Calculations on Cd2HgSe2S (space group Cm) with revTPSS (remark: doubtful: it includes the strain energy of another functional's geometry) yield a ΔE_f of -0.41 eV/atom.
Calculations on Ir2GaAl (space group P4/mmm) with MACE-MPA-0 (machine-learned potential) yield a compression modulus of 255 GPa.
With rigid-ion Morse (force field), we obtain for ZnGeO3 (space group Amm2) (uniaxial [010] strain of +2%) a mean atomic volume of 14.1 Å³/atom.
Calculations on Ru2PtNi (space group Cmmm) (+1.6% isotropic strain within the (100) plane) with PBEsol yield a mean atomic volume of 13.4 Å³/atom.
With HSE06, we obtain for Ni2CuAl (space group I4/mmm) a c13 of 156.0 GPa, a c33 of 211.1 GPa, a c44 of 126.3 GPa, a VRH Poisson's ratio of 0.307, an aggregate compressional wave velocity V_P of 6.039 km s⁻¹ and a transverse wave speed c_T in a polycrystalline solid of 3.188 km s⁻¹.
Calculations on InAl4P5 (space group Cm) with PBEsol yield a ΔE_f of -0.50 eV/atom.
Calculations on SrCu2O2 (space group I41/amd) (+2% uniaxial strain along [001]) with HSE03 yield a calculated direct gap E_g,dir of 2.940 eV. Experiment gives unstrained SrCu2O2 (I41/amd) a band gap of 3.3 eV.
With BLYP, we obtain for MoP2 (space group Fd-3m) a mean atomic volume of 48.6 Å³/atom.
Calculations on Rb2NaP (space group P63/mmc) ((0001) biaxial strain, ε_∥ = +1.5%, ε_⊥ = 0) with HSE06 (remark: without LO-TO splitting) yield an ω_max(Γ) of 172 cm^-1.
With HSEsol, we obtain for Mo4WRu3 (space group I4/mmm) a calculated E_gap of 0.00 eV.
Calculations on CoSn4 (space group Ccce) (fixed AuSn4 cell) with PBEsol yield an average nearest-neighbor distance ⟨d_NN⟩ of 2.752 Å and a mean Co-site bond distance (CN = 8) of 2.763 Å.
Calculations on Cd3HgZn2Te6 (space group P3m1) with MVS yield a direction-averaged hole mass m_h (harmonic mean) of 0.359 m₀.